Calculated properties

Within G0W0 with spin-orbit coupling, HgRb2Te2 [Ibam, #72] is found to have a calculated electronic band gap of 2.3 eV.

Sb4O5Br2 [P2_1/c, #14] was studied in HSE06 hybrid DFT, where its calculated electronic band gap equals 3.1 eV. Experimentally, Sb4O5Br2 (P21/c) has a band gap of 3.4 eV (powder, UV-vis absorption edge).

GaNaSe2 [Pna2_1, #33] was studied in r2SCAN meta-GGA, where its calculated electronic band gap equals 2.5 eV.

Within HSE06 hybrid DFT, K3NbO8 [I-42m, #121] is found to have a calculated electronic band gap of 4.6 eV.

Within HSE06 hybrid DFT, Yb2Te5O13 [P-1, #2] is found to have a calculated electronic band gap of 3.7 eV.

Zn12Mg3SrTe16 [I-4m2, #119] was studied in HSEsol, where its calculated electronic band gap equals 2.2 eV.

CaMgGeO4 [Pnma] was studied in HSE06 hybrid DFT, where its calculated electronic band gap equals 5.6 eV.

Within G0W0 with spin-orbit coupling, Ta2Zn3O8 [C2/c, #15] is found to have a calculated electronic band gap of 5.8 eV. When it is measured, the band gap is 4.5 eV (powder, UV-Vis diffuse reflectance).

Within r2SCAN+rVV10, L12 La3In [Pm-3m] is found to have a calculated electronic band gap of 0.0 eV. In experiments on it, the band gap is 0 eV (a metal, no gap).

AlZnNa2F7 weberite was studied in HSE06 hybrid DFT, where its calculated electronic band gap equals 7.4 eV.

WAl24B7N32 [P1, #1] was studied in r2SCAN meta-GGA, where its calculated electronic band gap equals 0.8 eV.

NbCrCaSrO6 [Pc, #7] was studied in HSE06 hybrid DFT, where its calculated electronic band gap equals 3.9 eV.

Within DD-r2SCANH, NaCN2H [Pbcm, #57] is found to have a calculated electronic band gap of 7.8 eV.

MoSe [P6_3/m, #176] was studied in r2SCAN meta-GGA, where its calculated electronic band gap equals 0.0 eV.

Within DD-r2SCANH with spin-orbit coupling, CsK2ScP2O8 [P-3m1, #164] is found to have a calculated electronic band gap of 8.4 eV.

MoVLiO6 [Cm, #8] was studied in HSE06 hybrid DFT, where its calculated electronic band gap equals 4.4 eV.

Within HSE06 hybrid DFT, InLa3O6 [R-3, #148] is found to have a calculated electronic band gap of 5.0 eV.

Eu3B2O6 [C2/c, #15] was studied in HSE06 hybrid DFT, where its calculated electronic band gap equals 2.4 eV.

Within G0W0 with spin-orbit coupling, AlGaSb2 [R3m, #160] is found to have a calculated electronic band gap of 1.0 eV.

Al5CuS8 thiospinel was studied in HSE06 hybrid DFT, where its calculated electronic band gap equals 2.5 eV.

CrCuP2S6 [P2_1/c, #14] was studied in HSE06 hybrid DFT, where its calculated electronic band gap equals 2.3 eV.

ZrZnF6 [R-3, #148] was studied in HSE06 hybrid DFT, where its calculated electronic band gap equals 8.5 eV.

PtZr26P27 [Fm-3m, #225] was studied in r2SCAN meta-GGA, where its calculated electronic band gap equals 0.0 eV.

Ta2Cd2O7 [C2/m, #12] was studied in HSE06 hybrid DFT, where its calculated electronic band gap equals 4.8 eV. Experiment gives Ta2Cd2O7 (Fd-3m) a band gap of 3.35 eV.